Computed values

r²SCAN gives PdNi3Au3In3 [P3m1, #156] (-2.4% biaxial strain in the (0001) plane) an a-axis lattice constant of 4.221 Å, a c-axis lattice parameter of 10.89 Å, a density of 12.03 g/cm³, an average nearest-neighbour interatomic distance of 2.579 Å, a minimum first-shell distance around Pd of 2.571 Å and a first-shell Pd bond distance (max.) of 2.938 Å. GGA-PBEsol predicts that Fe2ZnSi [P4/mmm, #123] has an a-axis lattice constant of 2.764 Å, a c-axis lattice parameter of 5.743 Å, a density of 7.765 g/cm³, an average nearest-neighbour interatomic distance of 2.386 Å, a minimum first-shell distance around Zn of 2.512 Å and a first-shell Zn bond distance (max.) of 2.872 Å. r²SCAN predicts that ScCo2C [P6222] (at 2.5 GPa) has an a-axis lattice constant of 4.689 Å, a c-axis lattice parameter of 7.015 Å, a density of 6.521 g/cm³, an average nearest-neighbour interatomic distance of 2.044 Å, a minimum first-shell distance around C of 1.852 Å and a first-shell C bond distance (max.) of 1.852 Å. r²SCAN gives Y6IrO12 [R-3, #148] (+4.5% uniaxial strain along [0001]) an a-axis lattice constant of 9.650 Å, a c-axis lattice parameter of 9.751 Å, a density of 5.813 g/cm³, an average nearest-neighbour interatomic distance of 2.103 Å, a minimum first-shell distance around O of 1.963 Å and a first-shell O bond distance (max.) of 2.328 Å. r²SCAN gives B6PBi3Sb2 [P3m1, #156] (+0.8% uniaxial strain along [1-100]) an a-axis lattice constant of 3.745 Å, a c-axis lattice parameter of 18.23 Å, a density of 7.281 g/cm³, an average nearest-neighbour interatomic distance of 2.231 Å, a minimum first-shell distance around Sb of 2.278 Å and a first-shell Sb bond distance (max.) of 2.289 Å. GGA-PBEsol gives Mn2Fe4CoNi5 [Pmm2, #25] (-0.5% uniaxial strain along [010]) an a-axis lattice constant of 2.453 Å, a unit cell dimension b of 3.499 Å, a c-axis lattice parameter of 14.75 Å, a density of 8.991 g/cm³, an average nearest-neighbour interatomic distance of 2.433 Å and a minimum first-shell distance around Co of 2.401 Å. r²SCAN predicts that VWZn [P3m1, #156] (+1% biaxial strain in the (11-20) plane) has an a-axis lattice constant of 4.428 Å, a c-axis lattice parameter of 2.593 Å, a density of 11.42 g/cm³, an average nearest-neighbour interatomic distance of 2.593 Å, a minimum first-shell distance around Zn of 2.593 Å and a first-shell Zn bond distance (max.) of 3.121 Å. r²SCAN predicts that In2Sb4O8BrCl [I4/mmm] has an a-axis lattice constant of 5.272 Å, a c-axis lattice parameter of 17.81 Å, a density of 6.439 g/cm³ and an average nearest-neighbour interatomic distance of 2.315 Å. GGA-PBEsol gives NpAlGa [P6/mmm, #191] an a-axis lattice constant of 4.739 Å, a c-axis lattice parameter of 11.10 Å, a density of 10.27 g/cm³, an average nearest-neighbour interatomic distance of 2.729 Å, a minimum first-shell distance around Np of 2.659 Å and a first-shell Np bond distance (max.) of 3.111 Å. When unstrained MgC2 (P42/mnm) is measured, a = 3.934, c = 5.021 Å (powder, diffraction). When unstrained MgC2 (tetragonal, P42/mnm) is measured, the density is 2.07 g/cm³. HSE gives MgC2 [P42/mnm] (+1.6% biaxial strain in the (001) plane) an a-axis lattice constant of 3.988 Å, a c-axis lattice parameter of 4.888 Å, a density of 2.064 g/cm³, an average nearest-neighbour interatomic distance of 1.564 Å, a minimum first-shell distance around Mg of 2.197 Å and a first-shell Mg bond distance (max.) of 2.197 Å. r²SCAN gives KYNb2O6 [I-42m, #121] an a-axis lattice constant of 5.577 Å, a c-axis lattice parameter of 8.071 Å, a density of 5.422 g/cm³ and an average nearest-neighbour interatomic distance of 2.125 Å. r²SCAN gives HfTaGe [P4/nmm, #129] an a-axis lattice constant of 3.828 Å, a c-axis lattice parameter of 7.446 Å, a density of 13.15 g/cm³, an average nearest-neighbour interatomic distance of 2.742 Å, a minimum first-shell distance around Ge of 2.753 Å and a first-shell Ge bond distance (max.) of 2.802 Å. GGA-PBEsol predicts that RbKBrI [P4/mmm] (+1.6% biaxial strain in the (110) plane) has an a-axis lattice constant of 4.922 Å, a c-axis lattice parameter of 7.147 Å, a density of 3.178 g/cm³, an average nearest-neighbour interatomic distance of 3.446 Å, a minimum first-shell distance around K of 3.446 Å and a first-shell K bond distance (max.) of 3.573 Å. r²SCAN gives TaAg5Zn4 [P4/mmm, #123] an a-axis lattice constant of 2.876 Å, a c-axis lattice parameter of 19.21 Å, a density of 10.26 g/cm³ and an average nearest-neighbour interatomic distance of 2.767 Å. r²SCAN predicts that Ni3Al2 [P4/mbm, #127] (at 6 GPa) has an a-axis lattice constant of 6.598 Å, a c-axis lattice parameter of 2.658 Å, a density of 6.603 g/cm³, an average nearest-neighbour interatomic distance of 2.349 Å and an average distance from the Al site to the atoms in its nearest-neighbour shell of 2.310 Å. HSE06+D3 gives TiPt2S6 [R-3, #148] (at 6 GPa) an a-axis lattice constant of 5.914 Å, a c-axis lattice parameter of 15.11 Å, a density of 6.861 g/cm³, an average nearest-neighbour interatomic distance of 2.364 Å, a minimum first-shell distance around S of 2.361 Å and a first-shell S bond distance (max.) of 2.393 Å. r²SCAN gives Ru4Cu [I4/m, #87] an a-axis lattice constant of 5.970 Å, a c-axis lattice parameter of 3.728 Å, a density of 11.69 g/cm³, an average nearest-neighbour interatomic distance of 2.632 Å, a minimum first-shell distance around Cu of 2.634 Å and a first-shell Cu bond distance (max.) of 2.719 Å. r²SCAN gives B2Al5As4Bi3 [R3m, #160] (at 4 GPa) an a-axis lattice constant of 3.966 Å, a c-axis lattice parameter of 69.47 Å, a density of 5.703 g/cm³, an average nearest-neighbour interatomic distance of 2.390 Å, a minimum first-shell distance around B of 2.331 Å and a first-shell B bond distance (max.) of 2.412 Å. r2SCAN+D3(BJ) gives Cu2MoCl6 [R-3, #148] (-0.75% biaxial strain in the (0001) plane) an a-axis lattice constant of 6.156 Å, a c-axis lattice parameter of 17.44 Å, a density of 3.792 g/cm³, an average nearest-neighbour interatomic distance of 2.228 Å, a minimum first-shell distance around Cl of 2.206 Å and a first-shell Cl bond distance (max.) of 2.407 Å. r2SCAN+D3(BJ) predicts that TiSn2Pt2Se10 [C2/m, #12] has an a-axis lattice constant of 32.32 Å, a unit cell dimension b of 3.734 Å, a c-axis lattice parameter of 5.917 Å, a density of 6.815 g/cm³, an average nearest-neighbour interatomic distance of 2.558 Å and a cell angle beta (conventional cell) of 90.11 °. r2SCAN+D3(BJ) gives C4H11NO2Te [Pmn21, #31] an a-axis lattice constant of 8.088 Å, a unit cell dimension b of 6.920 Å, a c-axis lattice parameter of 6.114 Å, a density of 2.259 g/cm³ and an average nearest-neighbour interatomic distance of 1.217 Å. r²SCAN predicts that MgIr2O6 [P42/mnm, #136] has an a-axis lattice constant of 4.532 Å, a c-axis lattice parameter of 9.318 Å, a density of 8.760 g/cm³ and an average nearest-neighbour interatomic distance of 1.949 Å. GGA-PBEsol gives MgMnRu4Ga2 [P4/mmm, #123] (at 5 GPa) an a-axis lattice constant of 4.185 Å, a c-axis lattice parameter of 5.987 Å, a density of 9.865 g/cm³, an average nearest-neighbour interatomic distance of 2.556 Å, a minimum first-shell distance around Mg of 2.607 Å and a first-shell Mg bond distance (max.) of 2.607 Å. r²SCAN predicts that Cs2ZnCl3F2 [Amm2] (-0.5% uniaxial strain along [010]) has an a-axis lattice constant of 4.303 Å, a unit cell dimension b of 9.390 Å, a c-axis lattice parameter of 10.76 Å, a density of 3.632 g/cm³, an average nearest-neighbour interatomic distance of 2.396 Å and a minimum first-shell distance around Zn of 1.933 Å.